First-principles data

formula	symmetry	case	method	result	measured
Li2MgSe2	R3m	-	r2SCAN+rVV10	volume 20 Å³/atom	-
Zn4SbPI2	I-42m	temperature: 900, bands: hse06, carriers: electrons, doping: 19	perturbation theory (r2SCAN)	electronic permittivity, as AMSET was given it 7.3	-
LiNb2O4	Pnnm	-	DFT (r2SCAN)	formation energy -2.6 eV/atom	-
CaNd3Sc4Te8	P6_3mc	-	DFT (r2SCAN)	redness a* less yellowness b* 19	-
Ce3Be3Al2O12	Ia-3d	-	DFT (r2SCAN)	shear modulus 109 GPa; Young's modulus 276 GPa	-
monoclinic Cu2GeS3	-	-	DFT (r2SCAN)	lattice thermal conductivity in its best direction at 300 K by the Boltzmann equation in r2SCAN 6.39 W/(m K)	-
KLa2Mn2O7	I4/mmm	-	DFT (r2SCAN)	theoretical band gap 0.0 eV	-
BaCd2Sb2	Pnma	-	DFT (r2SCAN)	bulk modulus 38 GPa	-
MgSnN2	R-3m	-	r2SCAN+rVV10	net magnetic moment 0.0 μB/atom	-
AgZn2BO4	I-42m	-	DFT (r2SCAN)	net magnetic moment 0.0 μB/atom	-
LaScO3	I4/mcm	-	r2SCAN, of the electrons alone, at long wavelengths	birefringence 0.134; refractive index 2.187	LaScO3 (Pnma): refractive index 2.11 (film, ellipsometry at 400 nm)
monoclinic MnSb2S4	C2/m	-	derived from Berry phases for the Born charges (r2SCAN+rVV10)	mean Born charge of Sb 4.11 e	-
Ni2OsIr2	C2/m	(21-1) surface, no spin	DFT (r2SCAN)	work function 5.3 eV	-
GeSbTe	P3m1	-	r2SCAN+rVV10	shear modulus 25 GPa; Young's modulus 60 GPa	-
RuOs3Al12	P-6m2	-	hybrid DFT (HSE06)	net magnetic moment 0.0 μB/atom	-
InSbSi2Te6	R3	temperature: 300	derived from AMSET without the carriers' screening of phonons (r2SCAN's bands fitted to HSE06's, with spin-orbit coupling), and from the phonons' Boltzmann equation (r2SCAN+rVV10)	peak figure of merit with holes at 600 K for the lattice scaled from 300 K 0.69	-
Ag3Au3In (3-1-21) surface	R3	-	DFT (r2SCAN)	surface energy 0.8 J/m2	-
Mn3SbTe2	Cm	wavelength: 633, thickness: 10	r2SCAN, from the optical spectrum	plasma energy of the free electrons 1.70 eV	-
Cu3Se2S2	I213	-	DFT (r2SCAN)	bulk modulus 54 GPa	-
TeSe	P4/nmm	-	r2SCAN+rVV10	density 5.81 g/cm³; energy above competing phases 211 meV/atom; cohesive energy 2.41 eV/atom; states at Fermi level 0.64 per eV per atom	-
YZrO3	C2	-	DFT (r2SCAN)	volume 14 Å³/atom	-
Ba3PbTe4	Pmmm	-	r2SCAN+rVV10	bulk modulus 35 GPa	-
Ca2CdBi2	Cmc21	-	r2SCAN+rVV10	lattice thermal conductivity along a at 300 K by the Boltzmann equation in r2SCAN 0.70 W/(m K); lattice thermal conductivity along b at 300 K by the Boltzmann equation in r2SCAN 0.52 W/(m K); lattice thermal conductivity along c at 300 K by the Boltzmann equation in r2SCAN 0.49 W/(m K); free path beyond which half of the heat is carried at 300 K by the Boltzmann equation in r2SCAN 13.3 nm; mean lattice thermal conductivity with one isotope of each element at 300 K by the Boltzmann equation in r2SCAN 0.57 W/(m K); share of the heat-carrying phonons' scattering that is by four-phonon collisions at 300 K by the Boltzmann equation in r2SCAN 26.1 %	-
Cs2GeICl3	Pnma	-	DFT (r2SCAN)	density 3.47 g/cm³; energy above competing phases 8 meV/atom; cohesive energy 3.09 eV/atom	-